Computed values

When PbS (Fm-3m) is measured, a = 5.95 Å (rock salt) and the density is 7.5 g/cm³ (300 K). According to GGA-PBEsol, galena (PbS) (Fm-3m, cubic) has a lattice constant a of 5.901 Å, a density of 7.736 g/cm³ and a mean distance to the nearest neighbour of 2.950 Å. In the lab, unstrained GeO2 (rutile, P42/mnm) shows a band gap of 4.6 eV (single crystal, spectroscopic ellipsometry). According to WC, argutite (GeO2) ([100], [001] shear strain component = +6.75%) has a calculated band gap of 1.53 eV. At the WC level, SiGe2N4 (I-42d, tetragonal) (-1% isotropic strain within the (001) plane) shows an energy relative to the unstrained cell of 1.646 meV/atom and a mean in-plane stress, positive in tension of -2.434 GPa. In experiments on Al0.5Ga0.5N (alloy, P63mc), the electronic permittivity is 4.4 (film, in the basal plane, infrared ellipsometry). According to GGA-PBE, CuAu-ordered GaAlN2 (P-4m2) (-3% uniaxial strain along [001]) has a lowest optical phonon at the zone centre (negative if imaginary) of 256.7 cm⁻¹ and a mean electronic relative permittivity of 5.213. Experimentally, Fe (Im-3m) has a Young's modulus of 210 GPa (welded). Experimentally, Fe (bcc, Im-3m) has a shear modulus of 83 GPa. Experimentally, Fe (α, bcc, Im-3m) has a Poisson's ratio of 0.29. At the EAM (force field) level, Fe (Fm-3m, cubic) shows a shear modulus (Hill average) of 28.67 GPa, a Young's modulus (Hill average) of 78.59 GPa, an elastic constant C11 of 105.5 GPa, an elastic constant C12 of 98.75 GPa, an elastic constant C44 of 80.00 GPa and a Poisson's ratio (Hill average) of 0.370. According to MACE-MPA-0 (machine-learned potential), Al2InGa3Sb6 (P31m, trigonal) has a volume of 30.8 Å³ per atom. At the PET-MAD-S 1.6+D3(BJ) (machine-learned potential) level, Al4TeSeS2 (P3m1) shows a lowest optical phonon at the zone centre (negative if imaginary) of 24.71 cm⁻¹. According to LDA (VWN), GdV2Ge2 (I4/mmm, tetragonal) has a density of states within about 0.2 eV of the Fermi level of 0.445 states/eV per atom, a spin polarisation near the Fermi level of 1.78 % and a largest spin moment on one atom of 6.950 μB.